Computed values

* hcp Tc [P63/mmc]: DFT-PBEsol (remark: without LO-TO splitting) top optical phonon 147 cm⁻¹
* ordered In0.5Al0.5P [P3m1]: RPBE (remark: without LO-TO splitting) top optical phonon 395 cm⁻¹
* LaPd2Ga2 [I4/mmm]: DFT-PBEsol (remark: without LO-TO splitting) top optical phonon 210 cm⁻¹
* AuCuSn2 [P-3m1]: MACE-MPA-0 (machine-learned potential) (remark: without LO-TO splitting) top optical phonon 178 cm⁻¹
* Al2AsSb [P-4m2], +2% biaxial strain in the (001) plane, other dimensions held: rSCAN (remark: without LO-TO splitting) top optical phonon 349 cm⁻¹
* layered LiCoO2: DFT-PBEsol (remark: without LO-TO splitting) top optical phonon 587 cm⁻¹ [observed: highest zone-centre phonon = 594 cm⁻¹ (powder, Raman mapping)]
* rock-salt HfC [Fm-3m], [001]–[110] shear strain: +1.5%: DFT-PBEsol (remark: without LO-TO splitting) top optical phonon 457 cm⁻¹
* A15 Ta3Au: PET-OMAD-S (machine-learned potential) (remark: without LO-TO splitting) top optical phonon 231 cm⁻¹
* ThCr2Si2-type BaPd2As2 [I4/mmm]: PET-OMat-S (machine-learned potential) (remark: without LO-TO splitting) top optical phonon 164 cm⁻¹
* NaPCO [R3m]: DFT-PBEsol (remark: without LO-TO splitting) top optical phonon 1798 cm⁻¹
* HfZrGeSi [P4/mmm]: MACE-MPA-0 (machine-learned potential) (remark: without LO-TO splitting) top optical phonon 304 cm⁻¹
* AgSn3 [I4/mmm]: DFT-PBE (remark: without LO-TO splitting) top optical phonon 110 cm⁻¹
* zinc-blende BP [F-43m], (001) in-plane biaxial strain of -1.5%: DFT-PBEsol (remark: without LO-TO splitting) top optical phonon 830 cm⁻¹ [observed: unstrained BP (zinc blende, F-43m): highest zone-centre phonon = 794 cm⁻¹ (300 K, Raman scattering)]
* beta-Sn, at p = 3 GPa: GFN1-xTB (tight binding) (remark: without LO-TO splitting) top optical phonon 218 cm⁻¹ [observed: Sn (β-Sn, I41/amd): highest zone-centre phonon = 126.6 cm⁻¹ (Γ5 mode, zero-pressure value of fit to pressure data, Raman spectroscopy)]
* TaWMoP3 [P3m1]: DFT (r2SCAN) (remark: without LO-TO splitting) top optical phonon 428 cm⁻¹
* MgZn2Se3 [I-4m2]: DFT-PBEsol (remark: without LO-TO splitting) top optical phonon 321 cm⁻¹